We ran optPBE-vdW on As2 Ga1 In5 Sb4 [Cm, No. 8] (-0.5% biaxial strain in the (010) plane) and found that its volume is 33.3 Å³/atom.
We ran r2SCAN+D3(BJ) on C₄H₄N₂O₃ [P1̄, No. 2] (at 6 GPa) and found that its hole mass (harmonic mean over directions) is 2.424 m_e.
When ordered In₀.₂₅Ga₀.₂₅Al₀.₅N [P3m1, No. 156] is calculated with DFT-HSE06, the calculated band gap is 2.35 eV.
In experiments on CsGaSe3 (P21/c), the optical gap is 2.17 eV (at an unstated temperature, by diffuse reflectance, on a powder). When CsGaSe3 [Cc] is calculated with DD-r2SCANH, the calculated band gap is 3.57 eV.
We ran DFT-r2SCAN on Sr4CoAg3 [R-3m] (remark: not the ground state) and found that its bulk modulus is 30 GPa.
When Ag1 Au2 Pd3 Sn8 [Pm, No. 6] is calculated with AM05, the density of states within about 0.4 eV of the Fermi level is 0.365 states/eV per atom.
We ran DFT-r2SCAN on As1 Fe1 Mn2 [F4̄3m, No. 216] (+1% uniaxial strain along [111]) (remark: doubtful) and found that its density of states within about 0.2 eV of the Fermi level is 0.428 states/eV per atom, its mean Fermi velocity is 2.753 10⁵ m/s, its spin polarisation near the Fermi level is 96.82 % and its largest spin moment on one atom is 3.023 μB.
We ran BEEF-vdW on Mo1 Ni1 Ru2 [P4/mmm, No. 123] and found that its lowest optical phonon at the zone centre (negative if imaginary) is 108.8 cm⁻¹.
When InSbSTe2 [Imm2] is calculated with OFR2, the density of states within about 0.2 eV of the Fermi level is 0.480 states/eV per atom.
When Mo1 S4 Tl4 [P4̄3m, No. 215] is calculated with DFT-r2SCAN (remark: doubtful), the volume is 29.1 Å³/atom.
We ran DFT (LDA) on As1 Ca1 Hg1 [P6₃/mmc, No. 194] (remark: doubtful: it includes the strain energy of another functional's geometry) and found that its energy of formation is -0.60 eV/atom.
When Au1 Cd1 Sb1 [P6₃mc, No. 186] is calculated with DFT-HSE06, the density of states within about 0.2 eV of the Fermi level is 0.278 states/eV per atom.
We ran MS-PBEl on In3 O2 Y6 [I4/mmm, No. 139] and found that its density of states within about 0.4 eV of the Fermi level is 0.520 states/eV per atom.
When C40 TiSi₂ (+1.5% uniaxial strain along [1-100]) is calculated with DFT-r2SCAN, the mean transverse strain is -0.169 %.
We ran PBEsol+DMFT on V4SSe6Te [Cm] (on the lattice of Mo4SSe6Te) and found that its calculated band gap is 0.00 eV.
We ran DFT-HSE06 on As1 In3 P1 Sb1 [Pm, No. 6] (-2.4% uniaxial strain along [100]) (remark: doubtful) and found that its extinction coefficient at 589 nm is 0.648.
When Ge1 Mn2 W1 [P4/mmm, No. 123] (+2.25% biaxial strain in the (001) plane) is calculated with WC, the reflectance at 589 nm is 57.14 %, the refractive index at 589 nm is 3.292, the extinction coefficient at 589 nm is 3.508, the refractive index at 193 nm is 1.499 and the extinction coefficient at 193 nm is 2.652.
We ran MACE-MPA-0 (machine-learned potential) on ordered W₀.₆Mo₀.₄Ru [P4/mmm, No. 123] (remark: without LO-TO splitting) and found that its top optical phonon is 189 cm-1.
We ran PET-OMat-S (machine-learned potential) on Ag2 Al1 Sb1 Te4 [C2, No. 5] and found that its shear modulus (Hill average) is 6.93 GPa, its Young's modulus (Hill average) is 19.58 GPa, its Poisson's ratio (Hill average) is 0.412, its longitudinal speed of sound in a polycrystal is 2.982 km/s, its transverse speed of sound in a polycrystal is 1.152 km/s and its elastic Debye temperature is 119.2 K.
We ran DFT (LDA) on Hf2 Sn1 [P6₃/mmc, No. 194] and found that its energy of formation is -0.37 eV/atom.
When Se4 Te3 [C2/m, No. 12] is calculated with rev-vdW-DF2, the energy of formation is 0.08 eV/atom.
We ran PET-OMat-S (machine-learned potential) on Fe6 Ga6 Mn1 [Immm, No. 71] and found that its lowest optical phonon at the zone centre (negative if imaginary) is 43.00 cm⁻¹.
When Cr1 Rh12 Zn3 [P4/mmm, No. 123] is calculated with DFT-PBEsol, the density of states within about 0.4 eV of the Fermi level is 1.091 states/eV per atom, the spin polarisation near the Fermi level is 5.06 %, the shear modulus (Hill average) is 103.7 GPa, the Young's modulus (Hill average) is 273.1 GPa, the elastic constant C11 is 338.4 GPa and the elastic constant C12 is 207.4 GPa.
When C5H4N2Se2 [P21/m] is calculated with rVV10, the volume is 12.0 Å³/atom.
We ran r2SCAN+D3(BJ) on Se6 Sn1 Te2 Zr3 [P1, No. 1] (at 2 GPa) and found that its volume is 26.4 Å³/atom.
In experiments on unstrained Mn2V2O7 (C2/m), the volume is 12.85 Å³/atom (diffraction). When beta-Mn2V2O7 [C2/m] (-0.8% biaxial strain in the (001) plane) is calculated with DFT-PBEsol (remark: doubtful: it relaxed to a cell whose proportions differ from the given one's by over 8%), the volume is 11.9 Å³/atom.
When Pb2 S2 Sn1 Te1 [P3m1, No. 156] is calculated with DFT-HSE06, the calculated smallest direct gap is 0.648 eV.
We ran DFT-r2SCAN on Hf1 Ni3 P4 Pd1 Ti2 [Pm, No. 6] (at 6 GPa) and found that its lattice constant a is 6.075 Å, its lattice constant b is 3.583 Å, its lattice constant c is 6.921 Å, its density is 7.502 g/cm³, its mean distance to the nearest neighbour is 2.315 Å and its shortest distance from Ni to its first shell of neighbours is 2.203 Å.
We ran DFT-r2SCAN on Ni1 Ta7 [Im3̄m, No. 229] (+0.75% biaxial strain in the (110) plane) and found that its volume is 17.2 Å³/atom.
We ran DFT-r2SCAN on ordered In₀.₆Ga₀.₄As₀.₆Sb₀.₄ [Imm2, No. 44] and found that its longest distance from Ga to its first shell of neighbours is 2.646 Å.
We ran DFT-PBEsol on Ni1 Ta1 [Pmma, No. 51] and found that its volume is 13.8 Å³/atom.
Measurements on unstrained W (β (A15, Cr3Si type), Pm-3n) find a density of 19.1 g/cm³ (pycnometric). When A15 W (-1.5% uniaxial strain along [110]) is calculated with DFT-r2SCAN, the density is 18.94 g/cm³, the mean distance to the nearest neighbour is 2.592 Å, the shortest distance from W to its first shell of neighbours is 2.521 Å, the longest distance from W to its first shell of neighbours is 3.114 Å and the mean transverse strain is 0.503 %.